Simulation summary

When MnBiSbTe4 [R3m] is calculated with PBE+D3(BJ), the energy of formation is -0.2 eV/atom.
When a neutral selenium monovacancy (site 3 of 4) in NbSeTe [P3m1] (36-atom host supercell, chemical potentials taken from the elemental phases) is calculated with PBE+D3(BJ), the defect formation energy is 2.8 eV.
When a substitutional gallium impurity at the zinc site (site 3 of 4) in Zn4S3Se [Pm] (6.25% Ga substitution) is calculated with GGA-PBE, the calculated widest gap near the Fermi level is 1.312 eV and the calculated gap between filled and empty levels is 0.000 eV.
When a neutral Ir vacancy in IrPt7 [Cmmm] (32-atom cell, Pt-rich) is calculated with PET-OMat-S (machine-learned potential), the defect formation energy is 0.6 eV.
When ZnGePAs [R3m] is calculated with PET-MAD-S 1.6 (machine-learned potential), the lowest optical phonon at the zone centre (negative if imaginary) is 73.40 cm⁻¹.
When Ge is calculated with GGA-PBE, the volume is 24 Å³/atom. When Ge (Fd-3m) is measured, the volume is 22.64 Å³/atom (298 K, diffraction).
We ran GGA-PBE on rhombohedral LaAlO3 and found that its mean electronic relative permittivity is 4.703. Experimentally, it has an electronic permittivity of 4.51 (perovskite, single crystal, FTIR reflectivity with factorized TO-LO fit).
When Sn3GeSSe7 [Pm] is calculated with SevenNet-0+D3(BJ) (machine-learned potential), the lowest optical phonon at the zone centre (negative if imaginary) is 19.13 cm⁻¹.
When Ga2Te3 [Cc] is calculated with PET-OMAD-S (machine-learned potential), the volume is 31 Å³/atom.
We ran GGA-PBE on a neutral tungsten self-interstitial in WO3 [P4/mmm] (W-rich chemical potentials, 32 atoms per supercell, biaxial ε_∥ = -1% in (001)) (remark: doubtful: it includes the strain energy of another functional's geometry) and found that its defect formation energy is 3.5 eV.
When a substitutional arsenic impurity at the tellurium site in TlBiSeTe [R3m] (1 of 7 replaced) is calculated with revPBE, the calculated widest gap near the Fermi level is 0.263 eV and the calculated gap between filled and empty levels is 0.000 eV.
We ran GGA-PBEsol on Mg2Cd3In3 [P1] and found that its lattice constant a is 4.424 Å, its lattice constant b is 5.498 Å, its lattice constant c is 8.310 Å, its density is 6.814 g/cm³, its mean distance to the nearest neighbour is 3.104 Å and its mean distance from Mg to its 12 nearest neighbours is 3.157 Å.
When Zr substituting for Nb in Nb [Im-3m] (1 in 32) is calculated with DFT-LDA, the substitution energy is 0.3 eV.
When the (100) surface of InAl4Sb5 [Imm2] (t_film = 4.5 Å) is calculated with GGA-PBE, the ionization energy is 5.1 eV.
When a neutral gold monovacancy (next to 9 Au and 3 Sn) in zeta′-Au5Sn (24-atom simulation cell, Au-rich chemical potentials) is calculated with r²SCAN (remark: doubtful), the defect formation energy is 0.2 eV.
We ran PET-MAD-S 1.6 (machine-learned potential) on a substitutional chlorine impurity at the selenium site (next to 2 Sn and 1 Ti) in TiSn3S6Se2 [Cm] (1 of 4 replaced) and found that its substitution energy is -1.3 eV.
When the (10-11) surface of PtTe [R-3m] (10.1 Å film) is calculated with GGA-PBEsol, the surface energy is 0.9 J/m2.
We ran GGA-PBE on Si2GeSn [P3m1] (remark: doubtful) and found that its density of states within about 0.2 eV of the Fermi level is 0.103 states/eV per atom.
When CdHgZnTe3 [Imm2] is calculated with SevenNet-l3i5 (machine-learned potential), the bulk modulus is 37 GPa.
When Se substituting for C in Hf4C3N [Pm-3m] (1 in 12) is calculated with r²SCAN (remark: doubtful: the k-mesh, or the interpolation on it, may be too coarse), the density of states within about 0.4 eV of the Fermi level is 0.176 states/eV per atom.
When the (110) surface of zinc-blende InP [F-43m] (8.4 Å film) is calculated with HSE06@PBE, the calculated band gap is 1.8 eV. In experiments on bulk InP (F-43m), the band gap is 1.35 eV (300 K).
We ran GFN1-xTB (tight binding) on a neutral silicon monovacancy (site 5 of 6) in Si2CGe [P3m1] (periodic cell with 36 atoms) and found that its density of states within about 0.4 eV of the Fermi level is 0.269 states/eV per atom.
We ran GGA-PBEsol on Zr2TaNb5N5 [Pmm2] and found that its density of states within about 0.4 eV of the Fermi level is 0.564 states/eV per atom.
When the (100) surface of Ru3RhCo2Al6 [P2/m] (t_film = 6.2 Å) is calculated with GGA-PBEsol, the surface energy is 2.6 J/m2.
When the (100) surface of HfW [Cmmm] (t_film = 11.7 Å) is calculated with r²SCAN, the density of states within about 0.2 eV of the Fermi level is 1.136 states/eV per atom.
When a substitutional bismuth impurity at the selenium site in Mg4TeSe3 [P-43m] (1 of 12 replaced) is calculated with revPBE, the net spin moment of the cell is 1 μB and the largest spin moment on one atom is 0.225 μB.
When Mn3Cu3Sn2 [Amm2] is calculated with r²SCAN, the density of states within about 0.4 eV of the Fermi level is 0.559 states/eV per atom, the spin polarisation near the Fermi level is -37.76 % and the largest spin moment on one atom is 3.584 μB.
We ran r²SCAN on the (010) surface of baddeleyite-type HfO2 (t_film = 10.3 Å) and found that its calculated smallest direct gap is 2.266 eV. Experiment gives bulk HfO2 (monoclinic, P21/c) a smallest direct gap of 5.61 eV (powder, 300 K, diffuse reflectance).
We ran PET-OMat-S (machine-learned potential) on Fe2CoNi [Imm2] and found that its bulk modulus is 146 GPa.
When the (0001) surface of alpha-quartz GeO2 [P3221] (t_film = 19.0 Å) is calculated with GGA-PBEsol, the surface energy is 0.6 J/m2.
When B2 ZrOs is calculated with GGA-PBE, the density of states within about 0.2 eV of the Fermi level is 0.200 states/eV per atom and the mean Fermi velocity is 9.122 10⁵ m/s.
We ran GGA-PBE on a neutral arsenic monovacancy in KMgAs [P4/nmm] (periodic cell with 24 atoms) and found that its mean outward shift of the defect site's first shell of neighbours is -0.024 Å and its largest shift of a host atom is 0.074 Å.